Calculated properties

We ran r²SCAN on MgInAlSeS3 (P1) and found that its ΔEf is -1.2 eV/atom.

In experiments on CH2N4 (P1), the formation enthalpy is 236 kJ/mol (quoted from the NIST WebBook). We ran rev-vdW-DF2 on CH2N4 (P1) and found that its ΔEf is 0.1 eV/atom.

When NbNi3Al4 (Pm) is calculated with r²SCAN, the ΔEf is -0.4 eV/atom.

When Zr2AlN (R-3m) is calculated with SevenNet-0 (machine-learned potential), the ΔEf is -1.1 eV/atom.

We ran PBEsol on In4Al3PAs6 (R3m) and found that its ΔEf is -0.3 eV/atom.

When WRh6Sn (P4/mmm) is calculated with PET-OMat-S (machine-learned potential), the ΔEf is -0.3 eV/atom.

When YPdAs (P63mc) is calculated with MACE-MPA-0 (machine-learned potential), the ΔEf is -1.2 eV/atom.

When Na2In2SeTe3 (C2) is calculated with optPBE-vdW, the ΔEf is -0.7 eV/atom.